Simulation summary

Calculations on CsLuCuO3 (space group Imm2, #44) with PET-OMat-S (machine-learned potential) (remark: without LO-TO splitting) yield a highest phonon wavenumber at q = 0 (without LO–TO splitting) of 587 1/cm.
Calculations on InGaNAs (space group R3m) (-1% biaxial strain in the (11-20) plane) with DFT-LDA yield an average DOS within approximately ±0.2 eV of the Fermi level of 0.303 states/eV per atom and a half-trace of the in-plane stress tensor (compression negative) of -1.033 GPa.
With GGA-PBE, we obtain for a sheet of Hf3S4Se2 (-1% uniaxial strain in its plane, at right angles to a shortest lattice vector) an electron affinity χ of 5.0 eV.
Calculations on In2PAs (space group P-4m2) with PET-OMat-S (machine-learned potential) yield an atomic volume of 28 Å³ per atom.
Calculations on Co2OTe (space group P3m1, #156) with GGA-PBEsol yield an average DOS within approximately ±0.2 eV of the Fermi level of 0.709 states/eV per atom, an average band velocity magnitude at EF of 1.879 10⁵ m/s, a spin polarization P close to the Fermi level of -28.97 % and a highest spin magnetic moment among all atomic sites of 2.076 μ_B.
With DFT-LDA, we obtain for phosphorus trichloride (space group P63, #173) a Hill-averaged shear modulus GH of 9.93 GPa, an aggregate Young's modulus Y (VRH) of 26.29 GPa, a stiffness matrix element C11 of 36.55 GPa, a stiffness matrix element C12 of 17.52 GPa and a stiffness matrix element C13 of 21.69 GPa.
Calculations on PtPd2NiSi4 (space group Pm, #6) with SevenNet-l3i5 (machine-learned potential) yield a heat of formation of -0.6 eV per atom.
With GGA-PBEsol, we obtain for tin selenide (space group Pnma, #62) a crystal density of 6.389 g/cm^3, an average nearest-neighbor distance of 2.766 Å, a lattice parameter along the a axis of 8.168 Å, a b of 4.130 Å, a cell parameter along the c axis of 6.092 Å and an average of the 8 shortest interatomic distances from the Sn site of 3.153 Å. Measurements on it find a density of 6.18 g/cm³ (orthorhombic distorted rock salt, 300 K) and a = 11.516, b = 4.151, c = 4.446 Å (295 K, powder XRD, on the paper's own axes).
With GGA-PBE, we obtain for La4PdNiO8 (space group C2/m, #12) (at 3 GPa) (remark: not the ground state) a computed E_gap of 0.0 eV.
Calculations on a two-dimensional structure of ZrSnSSe3 (uniaxially strained by +1.2% along a shortest lattice vector) with GGA-PBE yield an in-plane transverse strain of -0.328 %.
With rVV10, we obtain for Sn3GeO4 (space group Cm) (at 1 GPa) a lattice parameter along the a axis of 5.062 Å, a b of 4.667 Å, a cell parameter along the c axis of 11.68 Å, a crystal density of 5.933 g/cm^3, an average nearest-neighbor distance of 2.099 Å and a shortest center-to-vertex distance in the Ge coordination polyhedron of 1.962 Å.
Calculations on CdZn3SSe3 (space group R3m) with GW (G0W0@PBEsol) yield a computed minimum vertical band gap of 1.976 eV.